## BaAlGaSe4 (Ama2)
r²SCAN+D3(BJ) results
electron band mass: 0.44 m_e

## zirconium tetrafluoride (P21/c, #14)
r2SCAN meta-GGA results
volume: 12 A^3/atom
experiment: ZrF4 (P42/m): volume 12.04 Å³/atom (293 K, diffraction)

## AsSeCl, neutral Se-on-Cl antisite in a sheet, 36-atom cell
TASK results
remark: doubtful
work function φ: 6.1 eV

## HfAgZn (1 0 0) (P4/nmm, #129), 7.8 Å thick film
HSE06 hybrid DFT results
work function φ: 3.8 eV

## WRu3Si2 (P4/mmm, #123), N_i×, 24-atom simulation cell
HSE06 hybrid DFT results
remark: doubtful
density of states within about 0.4 eV of the Fermi energy: 0.281 states/eV per atom

## CaZn3Ge2 (1 0 0) (C2/m, #12), 7.2 Å thick film
DFT (PBEsol) results
density of states within about 0.2 eV of the Fermi energy: 0.299 states/eV per atom

## TaMoSe4, Sb_Se (next to 3 Ta) in a sheet, 1/24 substitution
HSE06 hybrid DFT results
computed widest gap in the density of states around E_F: 0.907 eV
computed energy gap between occupied and unoccupied states: 0.000 eV

## artroeite (H2PbAlO2F3), (0 1 0) face, 11.6 Å thick film
HSE12+SOC results
electron affinity (EA): 2.6 eV